Computed values

We ran GGA-PBE on Cs₇GdO₄S (R3) and found that its calculated minimum direct band gap is 1.51 eV. We ran HSE06 hybrid DFT on PbTh₂O₅ (C2/m) and found that its calculated minimum direct band gap is 4.16 eV. Measurements on GaSe (hexagonal, P63/mmc) find a density of 5.03 g/cm³. Measurements on GaSe (ε, P-6m2) find a smallest direct gap of 2.03 eV (single crystal, 300 K, from excitonic lineshape fit to absorption edge, E perpendicular to c, optical absorption). We ran HSE06+D3 on gamma′-gallium monoselenide and found that its calculated minimum direct band gap is 1.67 eV, its volumetric mass density is 5.19 g/cm^3 and its decomposition energy (negative if stable) is -85 meV atom⁻¹. When MoF3 (Im-3) is calculated with r2SCAN meta-GGA, the calculated minimum direct band gap is 2.18 eV. When Cs3Sb2Te3 (R3) is calculated with HSE06 hybrid DFT, the calculated minimum direct band gap is 2.18 eV. When Cu₂BeSiTe₄ (I4̄) is calculated with HSE06 hybrid DFT, the calculated minimum direct band gap is 1.67 eV. We ran GGA-PBE on calcite-type indium(III) borate (R3̄c) and found that its calculated minimum direct band gap is 3.03 eV. When KCuCoSe₂ (I4̄m2) is calculated with r2SCAN meta-GGA, the calculated minimum direct band gap is 0.87 eV. When RbAg3Br4 (Pmn21) is calculated with r2SCAN meta-GGA, the calculated minimum direct band gap is 2.03 eV. We ran HSE06 hybrid DFT on NaScS2 (Fd-3m) and found that its calculated minimum direct band gap is 2.58 eV. We ran HSE06 hybrid DFT on BaSb (P6̄2m) and found that its calculated minimum direct band gap is 1.16 eV. When CsRuCl₆ (R3̄m) is calculated with r²SCAN+rVV10, the calculated minimum direct band gap is 0.86 eV. Measurements on BaAl2O4 (P63) find a band gap of 5.8 eV (approximate). We ran HSE06 hybrid DFT on BaAl₂O₄ (barium aluminum oxide) (Ama2) and found that its calculated minimum direct band gap is 5.71 eV. When ScAl(OH)₆ (R3) is calculated with r²SCAN+rVV10, the calculated minimum direct band gap is 5.88 eV. We ran HSE06 hybrid DFT on Li₇Mg₄Bi₅ (I4̄) and found that its calculated minimum direct band gap is 1.18 eV. Experiment gives NaLaW2O8 (I41/a) an optical gap of 4.07 eV (powder, UV absorption spectroscopy). We ran HSE06 hybrid DFT on scheelite-type sodium lanthanum double tungstate (I4̄) and found that its calculated minimum direct band gap is 5.77 eV. When Cs2Cd(CO3)2 (R-3m) is calculated with HSE06 hybrid DFT, the calculated minimum direct band gap is 4.63 eV, the volumetric mass density is 4.41 g/cm^3 and the decomposition energy (negative if stable) is 34 meV atom⁻¹. When LiBaAgS₂ (I4̄m2) is calculated with HSE06 hybrid DFT, the calculated minimum direct band gap is 2.30 eV, the volumetric mass density is 4.86 g/cm^3 and the decomposition energy (negative if stable) is 49 meV atom⁻¹. In experiments on Li4PbO4 (orthorhombic, Cmcm), the density is 4.98 g/cm³. When Li₄PbO₄ (lithium orthoplumbate) (P4̄3m) is calculated with HSE06 hybrid DFT, the calculated minimum direct band gap is 3.18 eV, the volumetric mass density is 5.20 g/cm^3 and the decomposition energy (negative if stable) is 43 meV atom⁻¹. We ran GGA-PBE on La₂Be₃Si₃N₈ (P3) and found that its calculated minimum direct band gap is 2.03 eV. We ran HSE06 hybrid DFT on Ba₂TbO₃I (P4/nmm) (remark: 4f levels left out) and found that its calculated minimum direct band gap is 4.56 eV. When Ba5Ni5F29 (P1) is calculated with r²SCAN+U, the calculated minimum direct band gap is 2.09 eV. We ran HSE06 hybrid DFT on Cd₂AlSbO₆ (P2₁/c) and found that its calculated minimum direct band gap is 3.38 eV. When Li3P (R-3m) is calculated with LAK, the calculated minimum direct band gap is 2.82 eV. In the lab, BaCd2As2 (P-3m1) shows a band gap of 0.73 eV (powder, photoluminescence). When CaAl2Si2-type BaCd₂As₂ is calculated with HSE06 hybrid DFT, the calculated minimum direct band gap is 0.98 eV. When LaCrO₄F (Pnma) is calculated with BEEF-vdW, the calculated minimum direct band gap is 2.77 eV. When TlSrPbTaO₆ (R3) is calculated with HSE06 hybrid DFT, the calculated minimum direct band gap is 3.49 eV. We ran HSE06 hybrid DFT on Cr₂ThO₄ (I4₁/a) and found that its calculated minimum direct band gap is 3.33 eV, its volumetric mass density is 7.68 g/cm^3 and its decomposition energy (negative if stable) is 69 meV atom⁻¹. We ran HSE06 hybrid DFT on CsKAuSn (I4̄2m) and found that its calculated minimum direct band gap is 0.96 eV. When spinel Y2CdSe4 (Fd-3m) is calculated with HSE06 hybrid DFT, the calculated minimum direct band gap is 1.49 eV. When Li₂SiSe₃ (Cmc2₁) is calculated with HSE06 hybrid DFT, the calculated minimum direct band gap is 3.47 eV. When La₆N₅F₃ (R3̄m) is calculated with HSE06 hybrid DFT, the calculated minimum direct band gap is 1.38 eV.